First-principles data

Crystal; Symmetry; Functional; Volume per atom [A^3/atom]; measured
PdNiSi₂; #99; PET-OMat-S (machine-learned potential); 13.0; -
α-GeTe; R3m; DFT-LDA; 26.0; GeTe (Fm-3m): volume 27.16 Å³/atom (diffraction)
ordered Al₀.₅Ga₁.₅NP; #156; PET-OMAD-S (machine-learned potential); 15.5; -
BiSb₃Se₂S₄; #8; PBE+D3(BJ); 24.9; -